{"compound": "MoVC2", "space_group": "R-3m", "method": "PET-OMat-S (machine-learned potential)", "volume per atom [Å^3/atom]": 9.7}
{"compound": "ScPb2TaS6", "space_group": "No. 225", "method": "PBEsol", "lattice parameter a [Å]": 9.676, "crystal density [g/cm³]": 6.105, "avg. NN distance rNN [Å]": 2.599}
{"compound": "TiVFe2", "space_group": "P4/mmm", "system": "+2.4% uniaxial strain along [001]", "method": "PBEsol", "lattice parameter a [Å]": 2.842, "c-axis lattice parameter [Å]": 5.929, "crystal density [g/cm³]": 7.297, "avg. NN distance rNN [Å]": 2.477, "distance from titanium to the closest atom in its first coordination shell [Å]": 2.540, "longest Ti–neighbour distance in the first coordination sphere [Å]": 2.540}
{"compound": "alpha-WP2", "system": "+3% strain along the [010] axis, no transverse cell relaxation", "method": "PBEsol", "avg. NN distance rNN [Å]": 2.393, "distance from phosphorus to the closest atom in its first coordination shell [Å]": 2.203, "longest P–neighbour distance in the first coordination sphere [Å]": 2.766}
{"compound": "Cr2ZrTiN4", "space_group": "Pmm2", "system": "+1% uniaxial strain along [010]", "method": "PBEsol", "longest N–neighbour distance in the first coordination sphere [Å]": 2.203, "average lateral strain [%]": -0.158}
{"compound": "Fe4N", "space_group": "Pm-3m", "method": "r2SCAN", "average DOS within approximately ±0.2 eV of the Fermi level [states/eV per atom]": 0.576, "spin polarization ratio near the Fermi energy [%]": -64.37, "maximum spin magnetic moment on a single atom [μB]": 3.020, "lab value": "ordered moment 2.98 μB (γ' antiperovskite, for Fe, corner site Fe I)"}
{"compound": "SnPtSSe3", "space_group": "No. 6", "method": "rev-vdW-DF2", "lattice parameter a [Å]": 6.518, "cell parameter along the b axis [Å]": 3.782, "c-axis lattice parameter [Å]": 11.09, "crystal density [g/cm³]": 7.083, "avg. NN distance rNN [Å]": 2.519, "∠(a, c) of the conventional cell [°]": 91.20}
{"compound": "W3NbS4Te4", "space_group": "No. 6", "method": "PBE+D3(BJ)", "formation enthalpy [eV per atom]": -0.45}
{"compound": "RuZrN2", "space_group": "No. 187", "method": "PBE", "volume per atom [Å^3/atom]": 11.2}
{"compound": "WRe2SnTe8", "space_group": "No. 6", "system": "pressure: 2 GPa", "method": "PBE+D3(BJ)", "average DOS within approximately ±0.4 eV of the Fermi level [states/eV per atom]": 0.582}
{"compound": "WVO4", "space_group": "No. 113", "method": "MACE-MPA-0 (machine-learned potential)", "remark": "doubtful: it relaxed to a cell whose proportions differ from the given one's by over 8%", "bulk modulus B0 [GPa]": 183}
{"compound": "Ni3S4", "space_group": "Fd-3m", "method": "LDA", "volume per atom [Å^3/atom]": 14.2, "lab value": "volume 16.05 Å³/atom (diffraction)"}
{"compound": "HfWO5", "space_group": "No. 7", "system": "+1.5% shear, axes [010] and [100]", "method": "LAK", "theoretical band-gap energy [eV]": 1.35}
{"compound": "Ge3C", "space_group": "No. 160", "method": "LDA", "volume per atom [Å^3/atom]": 16.7}
{"compound": "Ba4BiSb", "space_group": "No. 107", "system": "-1.6% equibiaxial strain in (001)", "method": "LDA", "average DOS within approximately ±0.2 eV of the Fermi level [states/eV per atom]": 0.615, "E_strain [meV/atom]": 3.343, "mean biaxial stress (tension positive) [GPa]": -0.909}
{"compound": "TiSnO4", "space_group": "No. 166", "method": "PBEsol", "formation enthalpy [eV per atom]": -2.21}